Formula  Symmetry  Case  Theory  Mean atomic volume [Å^3/atom]  measured
In3Al2N5  I-4m2  -  PET-OMat-S (machine-learned potential)  14  -
Zn₂SSe  #156  (0001) biaxial strain, ε = +1%  r2SCAN meta-GGA  21  -
HfTiS₄  #164  (0001) biaxial strain, ε = +3.6%  PET-MAD-S 1.6+D3(BJ) (machine-learned potential)  22  -
TiNbMoCo  F-43m  -  HSE06 hybrid DFT  15  -
Pb₄CGe₃  #115  (001) biaxial strain, ε = -1.5%  vdW-DF3-opt2  28  -
WSi  #129  +2% strain applied along the [100] axis  DFT-LDA  14  -
TaAl₃ (tantalum trialuminide)  #123  -  PET-OMAD-S (machine-learned potential)  16  TaAl3 (I4/mmm): volume 15.75 Å³/atom (293 K, diffraction)
InGaS₂Se  #8  -  r2SCAN+D3(BJ)  25  -
β-NbNO  -  -  OFR2  11  volume 10.65 Å³/atom (diffraction)
NiZnAs  #216  -  OFR2  15  -
Nb₂V₃Al  #166  -  r2SCAN meta-GGA  15  -
LaBiAl₂O₆  #44  +1.5% strain applied along the [100] axis  SevenNet-0 (machine-learned potential)  11  -